crystal	symmetry	case	method	remark	result	observed
Co4P4SeS3	R3	+2.4% biaxial strain in the (10-10) plane, other dimensions held	DSH	-	computed minimum direct band gap 2.385 eV	-
Na2KSb	Fm-3m	(001) biaxial strain, ε = +1.6%	HSE06@PBE	-	computed minimum direct band gap 1.327 eV	Na2KSb (cubic, AlCu2Mn type, Fm-3m): band gap = 1.0 eV (p-type)
rhombohedral MoS2	-	uniaxial [1-100] strain of -1%	HSE06+D3	-	computed minimum direct band gap 2.338 eV; E_strain 1.380 meV atom⁻¹; uniaxial stress (tension positive) -2.350 GPa	-
In3AsS3	Cm	uniaxial [001] strain of +4.5%	AM05	doubtful: the gap is so narrow that the bands may be crossed or inverted	computed minimum direct band gap 0.139 eV	-
GaAl3SeTe5	Pm	on the lattice of GaSb3SeTe5	r2SCAN+SOC	-	computed minimum direct band gap 0.872 eV	-
Ag2SbAlTe4	I-4	-	DD-PBE0	-	computed minimum direct band gap 1.365 eV	-
GaTaSeCl4	C2	-	DD-PBE0	-	computed minimum direct band gap 3.150 eV	-
Bi2Se2IBr	Pm	uniaxial [001] strain of +2.4%, laterally clamped	DD-r2SCANH	-	computed minimum direct band gap 2.567 eV	-
Mg2Cd3Te5	R3m	-	MS0	-	computed minimum direct band gap 1.460 eV	Cd0.6Mg0.4Te (alloy, F-43m): band gap = 2.35 eV (film, 5 K)
AgLiS	F-43m	with the lattice vectors of LiAgSe	PBEsol	-	computed minimum direct band gap 0.331 eV	-
AlScBa2O5	Imma	-	LAK	-	computed minimum direct band gap 3.746 eV	-
Au4K4Se2TeS	Imm2	-	HSE06	-	computed minimum direct band gap 2.980 eV	-